Simulation summary

MACE-MPA-0 (machine-learned potential) gives Cs2TeN2 [R-3m] a K0 of 18 GPa.
DFT-PBEsol predicts that Sn3CdPb2S6 [C2/m] has an elastic Debye temperature θD of 230.5 K.
DFT-r2SCAN gives AlB4N5 [I-4] (at a pressure of 2 GPa) a volume strain εV of -0.582 %.
DFT-HSE06 predicts that ZGP [P-4m2] has a calculated VBM–CBM gap of 1.0 eV. Experimentally, ZnGeP2 (I-42d) has a band gap of 2.05 eV (experimental pseudodirect gap quoted from Landolt-Börnstein).
DFT-PBEsol predicts that Sc3Cu2Zn [P4/mmm] has an elastic constant C33 of 133.9 GPa, an elastic constant C44 of 60.09 GPa, a Poisson's ratio (Voigt–Reuss–Hill average) of 0.284, a speed of sound (longitudinal, polycrystalline) of 5.404 km/s, a polycrystalline transverse sound velocity of 2.967 km/s and an elastic Debye temperature θD of 382.9 K.
r2SCAN0 gives GaTlLi2Te4 [I-4] (uniaxial [001] strain of -2%) a calculated VBM–CBM gap of 2.4 eV.
r2SCAN+SOC gives Cu2YGeAs [I4mm] a calculated VBM–CBM gap of 0.0 eV.
rVV10 predicts that ordered SnS0.5Te0.5 [R-3m] (at a pressure of 2 GPa) has an atomic volume of 28 A^3/atom.
DFT-HSE06 gives barium silicide [P4_332] (uniaxial [001] strain of +1%) a volumetric mass density of 4.224 g/cm³, a mean nearest-neighbor separation of 2.754 Å, a shortest center-to-vertex distance in the Ba coordination polyhedron of 3.372 Å, a longest Ba–X distance (X = first-shell neighbor) of 3.417 Å and an average transverse strain of -0.284 %. As measured, unstrained BaSi2 (orthorhombic BaSi2 type, Pnma) has a density of 3.54 g/cm³.
DFT-PBEsol gives Hf2CSb [P63/mmc] an atomic volume of 17 A^3/atom.
DFT-HSE06 gives Ir2TiAl4 [R-3m] (on the lattice of Ir2CuAl4) an electronic density of states near the Fermi level (within about 0.2 eV) of 0.219 states/eV per atom.
PET-OMat-S (machine-learned potential) predicts that MoCoN2 [P6_3mc] has a K0 of 204 GPa.
PET-OMAD-S (machine-learned potential) predicts that LaCaN4 [C2] has a Voigt–Reuss–Hill shear modulus of 17.58 GPa, a polycrystalline Young's modulus (Hill) of 48.60 GPa, a Poisson's ratio (Voigt–Reuss–Hill average) of 0.382, a speed of sound (longitudinal, polycrystalline) of 4.434 km/s, a polycrystalline transverse sound velocity of 1.938 km/s and an elastic Debye temperature θD of 271.0 K.
DFT-HSE06 gives HgZnCu2Pt8 [I4/mmm] a ΔHf of -0.2 eV/atom.
DFT-r2SCAN gives Ga7NAs6 [R3] a volumetric mass density of 5.464 g/cm³, a mean nearest-neighbor separation of 2.276 Å, a cell parameter a of 10.26 Å, a lattice parameter c of 9.520 Å and a mean first-shell distance at the Ga site of 2.323 Å.
mBEEF gives PbBaSr2S4 [P2/m] a calculated minimum direct energy gap of 3.054 eV.
DFT-r2SCAN gives AlInBeTeSe3 [P1] (remark: without LO-TO splitting) a highest-frequency Γ mode without LO–TO splitting of 462 cm-1.
MACE-MPA-0 (machine-learned potential) predicts that CsYRuH6 [F-43m] has a lowest optical phonon frequency at Γ (imaginary shown as negative) of -143.0 cm-1.
DFT-HSE06 predicts that CuSrO6I [P312] (uniaxial [1-100] strain of -0.75%) has an average transverse strain of 0.247 %.
DFT-r2SCAN predicts that Ga4Ti2Sc [I4/mmm] has an atomic volume of 17 A^3/atom.
DFT-r2SCAN predicts that NiCo3Rh2Ti2 [Fmmm] (uniaxial [001] strain of -1.2%) has a longest Co–X distance (X = first-shell neighbor) of 2.583 Å and an average transverse strain of 0.399 %.
DFT-PBEsol gives Al2Pt2LaSc [P-3m1] (at a pressure of 12 GPa) a lowest optical phonon frequency at Γ (imaginary shown as negative) of 88.00 cm-1.
GFN1-xTB (tight binding) predicts that AlGa2As3 [P3m1] (ε_biax = +3.6% in the (0001) plane) (remark: without LO-TO splitting) has a highest-frequency Γ mode without LO–TO splitting of 331 cm-1.
DFT-r2SCAN predicts that IrNiRu2Sr2As4 [C222] has a lowest optical phonon frequency at Γ (imaginary shown as negative) of 44.86 cm-1.
DFT-PBEsol predicts that SnGe4C [I-4m2] (remark: without LO-TO splitting) has a highest-frequency Γ mode without LO–TO splitting of 464 cm-1.
DFT-PBEsol predicts that PbSnAlNaO6 [R3] (remark: doubtful) has a hole conductivity effective mass (directional harmonic mean) of 3.075 mₑ.
SevenNet-l3i5 (machine-learned potential) predicts that Pd3Rb2Se4 [Fmmm] (remark: without LO-TO splitting) has a highest-frequency Γ mode without LO–TO splitting of 211 cm-1.
DFT-PBEsol predicts that Ni2CoCa2 [C2/m] (remark: not the ground state) has a speed of sound (longitudinal, polycrystalline) of 5.039 km/s, a polycrystalline transverse sound velocity of 2.768 km/s and an elastic Debye temperature θD of 355.1 K.
PET-OMAD-S (machine-learned potential) predicts that BiTl2Ag3O6 [C2/m] has an atomic volume of 17 A^3/atom.
HSEsol predicts that MgCdHg2S4 [Pm] has an average electron effective mass of 0.15 mₑ.
DFT-r2SCAN gives Al3SnGd [I4mm] (remark: without LO-TO splitting) a highest-frequency Γ mode without LO–TO splitting of 344 cm-1.
DFT-r2SCAN gives MnBa2TeO6 [Fm-3m] (ε_biax = -0.75% in the (001) plane) (remark: not the ground state) a lowest optical phonon frequency at Γ (imaginary shown as negative) of 109.0 cm-1.